Calculated properties

Q: What does hybrid DFT (HSE06) give for W2O3I4 [C2/m]?
A: The computed band gap is 0.00 eV.

Q: What does DFT (r2SCAN) give for ZrRhAg2 [I4/mmm]?
A: The volume is 17.0 Å³/atom.

Task: estimate the DFT (r2SCAN) result for substitutional zinc on the gallium site (site 2 of 3) in Ga5AlSb6 [Pmm2] (1 in 10).
Answer: computed widest gap near the Fermi level 0.516 eV and computed gap between filled and empty levels 0.000 eV

Q: What does DFT (r2SCAN) give for Au2Cu [P-62m]?
A: The volume is 15.6 Å³/atom.

Task: estimate the BEEF-vdW result for Ta substituting for V (next to 4 Co, 6 Ga and 4 V) in V3Co2Ga2 [R-3m] (1 in 12) (remark: doubtful: it includes the strain energy of another functional's geometry).
Answer: substitution energy 0.76 eV

Task: estimate the r2SCAN+rVV10 result for substitutional iodine on the selenium site (next to 2 Mg) in BaCa2MgSe4 [Cmcm] (12.5% I) (remark: doubtful: the moment doesn't fit the electron count, so bands are partly filled on this k-mesh).
Answer: computed widest gap near the Fermi level 2.094 eV and computed gap between filled and empty levels 0.000 eV

Q: What does DFT (PBEsol) give for the (11-20) K4HgP2 surface [R-3m] (8.4 Å film)?
A: The surface energy is 0.32 J/m2.

Q: What does DFT (LDA) give for substitutional lead on the aluminum site (next to 6 Al, 2 Cu and 6 Ni) in CoNi3Cu2Al6 [Amm2] (1 in 12)?
A: The density of states within about 0.4 eV of the Fermi level is 0.377 states/eV per atom.

Task: estimate the SevenNet-0 (machine-learned potential) result for AgInTe2 [Pmn21].
Answer: volume 35.5 Å³/atom
Experimentally, AgInTe2 (I-42d) has a volume of 33.02 Å³/atom (diffraction).

Task: estimate the optPBE-vdW result for the (100) Cs2VOF5 surface [I4mm] (9.3 Å film).
Answer: ionization energy 7.71 eV

Task: estimate the DFT (PBEsol) result for the (010) scandium(III) telluride surface [C2/m] (12.2 Å film).
Answer: computed smallest direct gap 0.456 eV

Q: What does vdW-DF-cx give for substitutional chlorine on the sulfur site (3-fold site) in LaCr6S8 [R-3] (1 in 16)?
A: The density of states within about 0.4 eV of the Fermi level is 0.400 states/eV per atom.